Computed values

Crystal  Space group  System  Method  Cell volume per atom [A^3/atom]  lab value
AuCaSb  P6₃mc, hexagonal  under biaxial strain of +2.4% in the (101̄0) plane  r2SCAN-L  25.9  unstrained AuCaSb (P63/mmc): volume = 23.85 Å³/atom (diffraction)
ordered AgTlS₁.₅Te₀.₂₅Se₀.₂₅  P1, triclinic  -  PET-MAD-S 1.6 (machine-learned potential)  27.0  -